First-principles data

Task: estimate the HSE06 defect energies with PBEsol corrections result for CuAlO2, doped with 10^16.6 cm⁻³ Mg, grown at 880 °C with anion share 1 and copper share 1 (remark: in holes, at the solubility limit).
Answer: log10 of the maximum achievable doping in cm⁻³ 16.79

Task: estimate the PBE result for YCu2 (P6/mmm).
Answer: net spin moment 0.0 μ_B/atom

Q: What does PBE give for CsCl-type MgPd (Pm-3m)?
A: The volume is 16 Å3/atom.
Measurements on MgPd (Pm-3m) find a volume of 15.19 Å³/atom (diffraction).

Q: What does r2SCAN give for GaN: GaN with 1 C added and 2 N removed, in charge state −1, structure abd01a?
A: The energy relative to the starting structure is -4.94 eV.